Simulation summary

| crystal | space group | method | remark | result | observed |
|---|---|---|---|---|---|
| Li$_2$HfS$_3$ | C2/m | hybrid DFT (HSE06) | - | calculated least direct gap 2.66 eV | - |
| TlBS$_3$ | P2$_1$/c | hybrid DFT (HSE06) | - | calculated least direct gap 2.80 eV; calculated band gap with spin-orbit coupling 2.46 eV | - |
| Ag$_3$SbO$_4$ | P4$_1$22 | hybrid DFT (HSE06) | - | calculated least direct gap 1.45 eV | - |
| CuMgInTe$_3$ | Cm | hybrid DFT (HSE06) | - | calculated least direct gap 1.38 eV; calculated band gap with spin-orbit coupling 1.21 eV; density 5.12 g/cm³; energy above competing phases 20 meV/atom | - |
| NaZn$_2$GaTe$_4$ | I$\bar{4}$2m | hybrid DFT (HSE06) | - | calculated least direct gap 1.89 eV | - |
| RhBO$_3$ | R$\bar{3}$c | hybrid DFT (HSE06) | - | calculated least direct gap 3.23 eV | - |
| CdAlSbSe | R3m | hybrid DFT (HSE06) | - | calculated least direct gap 1.23 eV; calculated band gap with spin-orbit coupling 1.02 eV; density 4.86 g/cm³; energy above competing phases -28 meV/atom | - |
| La$_2$CoGaO$_6$ | C2/m | hybrid DFT (HSE06) | - | calculated least direct gap 3.68 eV | - |
| CuGeAsS | R3m | hybrid DFT (HSE06) | - | calculated least direct gap 0.45 eV; calculated band gap with spin-orbit coupling 0.45 eV | - |
| perovskite MgGeO$_3$ | - | hybrid DFT (HSE06) | - | calculated least direct gap 5.08 eV; calculated band gap with spin-orbit coupling 5.08 eV; density 5.28 g/cm³; energy above competing phases 110 meV/atom | MgGeO3 (Pbca): optical gap 5.68 eV (polycrystal, 295 K, diffuse reflectance); MgGeO3 (ilmenite, R-3): density 4.97 g/cm³ |
| Nd$_2$SnI$_2$ | R$\bar{3}$m | DFT (r2SCAN) | 4f levels left out | calculated least direct gap 0.52 eV | - |
| Mg3MoN4 | Pmn21 | r2SCANh | - | calculated least direct gap 4.29 eV; calculated band gap with spin-orbit coupling 4.20 eV; density 3.68 g/cm³; energy above competing phases -74 meV/atom | - |
| SrCoRuO$_5$ | C2/c | hybrid DFT (HSE06) | - | calculated least direct gap 1.95 eV | - |
| WTeSe | P$\bar{3}$m1 | hybrid DFT (HSE06) | - | calculated least direct gap 1.77 eV | - |
| Bi2SeS2 | Pnma | HSE06+D3 | - | calculated least direct gap 1.88 eV; density 7.49 g/cm³; energy above competing phases 13 meV/atom | - |
| ZnRh2O4 | Fd-3m | hybrid DFT (HSE06) | - | calculated least direct gap 2.90 eV | band gap 2.2 eV (spinel, approximate) |
| ZrP$_2$Se$_6$ | R3 | hybrid DFT (HSE06) | - | calculated least direct gap 2.31 eV | - |
| BiSeCl | Pnma | HSE06+D3 | - | calculated least direct gap 2.57 eV; density 7.14 g/cm³; energy above competing phases -32 meV/atom | - |
| YbBr$_2$ | Pnnm | hybrid DFT (HSE06) | - | calculated least direct gap 3.14 eV; calculated band gap with spin-orbit coupling 2.51 eV | - |
| Ag3PrSe3 | P-31m, No. 162 | hybrid DFT (HSE06) | 4f levels left out | calculated least direct gap 1.60 eV; calculated band gap with spin-orbit coupling 1.49 eV | - |
| Ca$_4$RuO$_6$ | R$\bar{3}$c | hybrid DFT (HSE06) | - | calculated least direct gap 1.94 eV | - |
| GdS2 | P21/c | hybrid DFT (HSE06) | - | calculated least direct gap 1.89 eV | - |
| Ruddlesden-Popper Sr$_3$Hf$_2$O$_7$ | Cmc2$_1$ | DFT (r2SCAN) | - | calculated least direct gap 4.77 eV | - |
| Te$_2$O$_5$ | P2$_1$ | hybrid DFT (HSE06) | - | calculated least direct gap 3.50 eV | - |